Compound; Space group; System; Functional; Remark; Result; experiment
Ga3AlN2As2; Cm; neutral Al interstitial, 32-atom cell, from the pure elements; r2SCAN; -; defect formation enthalpy ΔHf 0.84 eV; -
Ga3SeS2; Cm; sheet, 1 layer; PET-OMAD-S+D3(BJ) (machine-learned potential); -; energy of cleavage 0.46 J/m²; -
W3Al8; C2/m; (1 0 0) face, 8.9 Å film; PBEsol; -; D(E) averaged from about 0.2 eV below to about 0.2 eV above EF 0.597 states/eV per atom; -
ZrPdSi; P-62m; -; HSE06; -; calculated bandgap energy 0.00 eV; -
Bi2S2Te; R-3m; sheet, 2 layers; HISS+SOC; -; calculated bandgap energy 0.66 eV; -
Nb5CrMn4; P4/mmm; (101) surface, 11.9 Å film; r2SCAN; -; work function φ 3.94 eV; -
RuPdGa2; Fm-3m; -; vdW-DF; -; D(E) averaged from about 0.4 eV below to about 0.4 eV above EF 0.448 states/eV per atom; -
chalcopyrite ZnSiSb2; -; (1 1 0) face, 12.8 Å film; MS1; -; IP 4.79 eV; -
Pd3AuTe8; C2/m; neutral point defect V_Te (site 3 of 3), 36-atom cell, from the pure elements; r2SCAN+rVV10; -; defect formation enthalpy ΔHf 1.36 eV; -
TiNb4Ge3; I4/mcm; -; PBEsol; -; "elastic constant C33 310.1 GPa; elastic constant C44 72.26 GPa; ν (Hill average) 0.281; isotropic aggregate VP 6.172 km/s; transverse sound velocity vt of the polycrystalline aggregate 3.404 km/s; Debye temperature from elastic constants 447.7 K"; -
BaCuBiTe3; P21/m; -; PET-OMat-S+D3(BJ) (machine-learned potential); -; bulk modulus B0 32 GPa; -
Sr2SnO4; Cmce; Hf substituting for Sr, 1 in 8; LDA; -; "calculated widest DOS gap near the Fermi level EF 1.977 eV; calculated electronic gap between occupied and empty levels 1.977 eV"; undoped Sr2SnO4 (Cmce): optical gap 4.6 eV (roughly, at an unstated temperature, by optical absorption)
Cd5ZnSe5Te; P1; point defect Cl_Se (site 2 of 5), 1 in 10; optB88-vdW; -; "calculated widest DOS gap near the Fermi level EF 0.547 eV; calculated electronic gap between occupied and empty levels 0.000 eV"; -
CsAgSnCl6; P312; (11-20) face, 6.8 Å film; LDA; doubtful: it includes the strain energy of another functional's geometry; γ_surf 0.27 J/m²; -
InAl2NAs2; P3m1; (11-20) face, 7.7 Å film; HSE06; -; electron affinity 4.11 eV; -
Fe2PtAl3; P4/mmm; -; PBEsol; -; E_form -0.60 eV per atom; -
MgGeN2; P21/c; -; HSE12; -; calculated direct band gap 4.277 eV; MgGeN2 (Pna21): band gap 4.28 eV (film, optical transmittance)
Ta3V2Si; Cmmm; -; PET-OMat-S (machine-learned potential); -; bulk modulus B0 184 GPa; -
Ga3NPAs; Cm; -; r2SCAN; -; D(E) averaged from about 0.4 eV below to about 0.4 eV above EF 0.022 states/eV per atom; -
1T-PtS2; P-3m1; vanadium on the Pt site, 16.7% V; PBEsol+DMFT; -; "largest screened d-shell local moment in the paramagnetic phase 2.542 Bohr magnetons; largest instantaneous d-shell magnetic moment 2.885 Bohr magnetons"; -
Mn2Rh3Ge; Cmmm; -; PBEsol; -; "lattice constant a 4.244 Å; unit cell dimension b 12.78 Å; lattice parameter c 5.988 Å; theoretical density 10.05 g/cm³; average distance from each atom to its closest neighbor 2.565 Å; shortest interatomic distance 2.526 Å"; -
Pb4CdTe5; Immm; -; HSE06; -; cell volume per atom 33.3 Å³ per atom; -
CoFe; P-6m2; neutral point defect V_Co, 36-atom cell; r2SCAN; -; "D(E) averaged from about 0.4 eV below to about 0.4 eV above EF 0.926 states/eV per atom; spin polarisation in the vicinity of the Fermi level -71.68 %; net spin magnetic moment per cell 79.48 Bohr magnetons; maximum atom-resolved spin moment 2.797 Bohr magnetons"; -
In2SnSe; I-42d; -; PET-OMat-S+D3(BJ) (machine-learned potential); -; "G_VRH 13.45 GPa; Young's modulus (Voigt–Reuss–Hill average) 36.20 GPa; elastic constant C11 47.20 GPa; elastic constant C12 34.38 GPa; elastic constant C13 33.64 GPa; elastic constant C33 54.02 GPa"; -
CeNiAl3Si; Cm; -; r2SCAN; doubtful: the average over energy may be far from the value at the Fermi level itself, and can even change the other way; D(E) averaged from about 0.4 eV below to about 0.4 eV above EF 1.091 states/eV per atom; -
Ta6Co7; R-3m; point defect Zn_Co (6-fold site), 1 in 28; r2SCAN; -; substitutional energy -0.14 eV; -
Hf4Te3SH4Br4; R3m; -; optPBE-vdW; -; "hole conductivity effective mass (directional harmonic mean) 0.720 m_e; E_mix (ref. HfSHBr and HfTeHBr, both R3m) 1.967 meV atom⁻¹"; -
Ta4Ru5Co; C2/m; -; PET-OMat-S (machine-learned potential); -; E_form -0.30 eV per atom; -
Hf2VC3; P-3m1; (10-10) face, 8.2 Å film; r2SCAN; -; D(E) averaged from about 0.2 eV below to about 0.2 eV above EF 0.439 states/eV per atom; -
Co11Pb4Si; Pm-3m; -; LDA; -; net spin moment 0.69 μB/atom; -
SnSi6C7; R3; point defect N_C (next to 3 Si), 4.76% N; r2SCAN; -; "lattice constant a 8.302 Å; lattice parameter c 7.705 Å; doped-site bond distance d_avg, averaged over the 3 nearest neighbours 1.873 Å; relative change in mean atomic volume -0.565 %"; -
SnGe2Si2C; Cm; -; r2SCAN; doubtful: the cell and its end members may not have kept one structure; E_mix (ref. Ge3Si2C and Sn3Si2C, both Cm) 31.04 meV atom⁻¹; -